DFT results

According to HSE03, Sr₃InO (space group Pm-3m) (+2% biaxial strain in the (001) plane) has a mean density of states in a window of roughly ±0.2 eV centred on EF of 0.678 states/eV per atom, a strain energy per atom of 1.839 meV/atom and a direction-averaged in-plane stress σip (positive for tension) of 0.506 GPa.
According to r²SCAN+SOC, CsWBr₆ (space group R-3m) (+3% biaxial strain in the (0001) plane) has a V/N of 36.9 Å^3/atom.
According to BLYP, MgIrCuGa (space group F-43m) has a softest optical mode frequency at q = 0 (negative if unstable) of 90.65 1/cm.
According to optB88-vdW, SnTe (space group R-3m) has a softest optical mode frequency at q = 0 (negative if unstable) of 39.77 1/cm.
According to TASK, Ir₂In₂B (space group Immm) (at 1.5 GPa) has a computed E_gap of 0.00 eV.
According to DFT-PBEsol, Hg₂Cd₄SeTe₅ (space group P3m1) has an enthalpy of formation of -0.31 eV atom⁻¹.
According to HSEsol+SOC, Mg₂AsP₃ (space group C2) has a computed direct band gap of 1.762 eV and a hole effective mass (harmonic mean over directions) of 0.337 m_0.
According to HSE12, Ti3Mo2Si2C7 (space group R3m) (-2.25% biaxial strain in the (0001) plane) has a strain energy per atom of 16.22 meV/atom and a direction-averaged in-plane stress σip (positive for tension) of -10.13 GPa.
At the MACE-MPA-0 (machine-learned potential) level, Hf₃ZrCN₂ (space group I4mm) shows a G_VRH of 129.6 GPa, a polycrystalline Young's modulus (Hill) of 324.5 GPa, a C11 of 423.4 GPa, a C12 of 130.3 GPa, a C13 of 129.1 GPa and a C33 of 349.3 GPa.
At the DFT-PBEsol level, Ca4SSe3 (space group P4/mmm) shows a G_VRH of 36.20 GPa, a polycrystalline Young's modulus (Hill) of 88.76 GPa, a C11 of 99.88 GPa, a C12 of 42.28 GPa and a C13 of 19.66 GPa.
According to DFT-PBEsol, Al₄In₃Ga (space group P4/mmm) has a softest optical mode frequency at q = 0 (negative if unstable) of 31.63 1/cm.
At the PET-MAD-S 1.6 (machine-learned potential) level, Be2Ti (space group P6/mmm) shows an enthalpy of formation of -0.17 eV atom⁻¹.
At the PET-OMAD-S (machine-learned potential) level, Li₃SbSe₄ (space group I-42m) (remark: without LO-TO splitting) shows a highest-frequency Γ mode without LO–TO splitting of 365 1/cm.
According to DFT-PBEsol, double perovskite Sr₂AlNbO₆ (-0.5% biaxial strain in the (110) plane) has a static εr of 27.2. Measurements on unstrained Sr2AlNbO6 (Fm-3m) find a static permittivity of 18.7 (polycrystal, 90 K, capacitance bridge).
According to DFT (r2SCAN), LiNb₃O₈ (space group Cm) (at 4 GPa) has a softest optical mode frequency at q = 0 (negative if unstable) of 75.22 1/cm, an orientationally averaged electronic relative permittivity εr,∞ of 4.535 and a long-wavelength index of refraction (isotropic average) of 2.130.
At the DFT (r2SCAN) level, ZnAgCu (space group P3m1) shows a ρ0λ within the basal plane of 8.349 10⁻¹⁶ Ω m² and a ρλ figure of merit for c-axis transport of 7.968 10⁻¹⁶ Ω m².